First-principles data

Calculations on ordered Na0.5Li0.5TaO3 (No. 65) with LDA yield an electron effective mass m* of 0.42 mₑ.

Calculations on PbSnSTe (No. 160) with SevenNet-l3i5 (machine-learned potential) yield a minimum optical phonon frequency ω_min at the Γ point (imaginary modes negative) of 17.97 cm-1.

Calculations on the (110) facet of TiRhCoAl (No. 99) (4.2 Å slab) with PBE yield a density of electronic states g(E) within roughly 0.2 eV on either side of the Fermi level of 0.784 states/eV per atom.

Calculations on Al_Sc^0 (site 3 of 3) in ordered Sc0.6In0.2Al0.2N (No. 160) (supercell size: 30 atoms) with PW91 yield a calculated largest Eg near the Fermi energy of 1.218 eV and a calculated electronic gap between occupied and empty levels of 1.218 eV.

With PBE, we obtain for the (110) facet of CaO (5.1 Å slab) an ionization potential (IP) of 3.28 eV.

With PBEsol, we obtain for the (001) facet of argutite (GeO2) (4.3 Å slab) a calculated E_gap of 0.67 eV. Measurements on bulk GeO2 (rutile, P42/mnm) find a band gap of 4.68 eV.

With PBEsol, we obtain for V_Al^0 (site 4 of 4) in WPt6Al6 (No. 8) (26-atom cell, chemical potentials of the pure elements) a defect formation enthalpy ΔHf of 2.49 eV.

With PBEsol, we obtain for the (11-20) facet of KYS2 (No. 166) (8.1 Å slab) (remark: doubtful: it includes the strain energy of another functional's geometry) a γ_surf of 0.70 J m⁻².

With r2SCAN, we obtain for Cs2O (No. 166) (remark: doubtful: it includes the strain energy of another functional's geometry) a formation energy of -1.13 eV atom⁻¹. Experimentally, it has a formation enthalpy of -345.9 kJ/mol, or -1.195 eV/atom (298 K, thermochemical tables).

Calculations on the (11-20) facet of wurtzite GaAs (No. 186) (10.0 Å slab) with PBE+D4 yield an ionization potential (IP) of 5.07 eV. As measured, GaAs (F-43m) has an ionisation energy of 5.5 eV (photoemission threshold).

Calculations on a (010)-oriented film of TiGeSi (approximately 8 Å thick, indexed in the ordered unit cell, with Ta on the outermost Ge sites) with LDA yield a mean NN distance of 2.511 Å, a vertical height h between the lowest and highest atoms of 7.099 Å and a substituent–host nearest-neighbor distance in the film of 2.548 Å.

With SevenNet-0+D3(BJ) (machine-learned potential), we obtain for the (110) surface of chalcopyrite CuGaTe2 (I-42d) (4.2 Å film) a γ_surf of 0.45 J m⁻².